Formula & Symmetry & Case & Functional & Remark & Result & expt. \\
\hline
LiTlBr$_{2}$ & Cmcm & - & DFT-PBEsol & - & lowest optical phonon at the zone centre (negative if imaginary) -29.16 cm⁻¹; mean electronic relative permittivity 4.249; long-wavelength refractive index (mean over directions) 2.061 & - \\
TaVMoRu & P4mm & - & DFT-r2SCAN & - & volume 15 Å³/atom & - \\
CrCu$_{3}$Te$_{4}$ & P$\bar{4}$3m & - & HISS & - & net magnetic moment 0.2 μB/atom & - \\
LaBN$_{2}$ & R$\bar{3}$m & biaxially strained by -0.75% in the (10$\bar{1}$0) plane & vdW-DF-C09 & - & volume 17 Å³/atom & unstrained LaBN2 (P-1): volume = 12.64 Å³/atom (diffraction) \\
InGaTe$_{3}$ & Cmc2$_{1}$ & +1.5% strain applied along the [100] axis & rVV10 & - & calculated band gap 0.0 eV & - \\
Sb2Ga2Al3As7 & R3m & - & r²SCAN+D3(BJ) & - & volume 25 Å³/atom & - \\
TiAuIn$_{2}$ & P4/mmm & - & DFT-r2SCAN & - & formation energy -0.3 eV/atom & - \\
La$_{2}$Y$_{2}$O$_{4}$TeSe & Amm2 & biaxially strained by -2% in the (001) plane & DFT-PBEsol & - & lowest optical phonon at the zone centre (negative if imaginary) 73.83 cm⁻¹; mean electronic relative permittivity 6.803; long-wavelength refractive index (mean over directions) 2.608 & - \\
Sc$_{2}$InYN$_{4}$ & Cm & - & DFT-PBEsol & - & lowest optical phonon at the zone centre (negative if imaginary) 121.7 cm⁻¹ & - \\
hcp ruthenium & P6$_{3}$/mmc & - & DFT-HSE06 & - & density of states within about 0.2 eV of the Fermi level 0.623 states/eV per atom; mean Fermi velocity 8.241 10⁵ m/s & - \\
cubic zirconium(IV) nitride & - & biaxially strained by -1% in the (001) plane & DFT-PBEsol & - & volume 11 Å³/atom & unstrained Zr3N4 (I-43d): volume = 10.94 Å³/atom (diffraction) \\
B5N2As3 & Imm2 & - & DFT-r2SCAN & - & formation energy 0.0 eV/atom & - \\
Ba2SrTiSn2O9 & P-3m1 & - & DFT-HSE06 & - & volume 13 Å³/atom & - \\
chalcopyrite-type zinc tin antimonide & - & -2% strain applied along the [110] axis & mBJ & - & calculated band gap 0.3 eV & unstrained ZnSnSb2 (chalcopyrite, I-42d): band gap = 0.4 eV (298 K) \\
SrCaW2O8 & I-4 & - & DFT-HSE06 & - & calculated smallest direct gap 5.861 eV; hole mass (harmonic mean over directions) 2.271 m_e & - \\
Tl2PbI3Cl & Cm & - & SevenNet-0 (machine-learned potential) & doubtful: it relaxed to a cell whose proportions differ from the given one's by over 8% & shear modulus (Hill average) 2.75 GPa; Young's modulus (Hill average) 7.54 GPa; highest zone-centre vibration of the computed cell 142.2 cm⁻¹; Poisson's ratio (Hill average) 0.373; longitudinal speed of sound in a polycrystal 1.599 km/s; transverse speed of sound in a polycrystal 0.720 km/s & - \\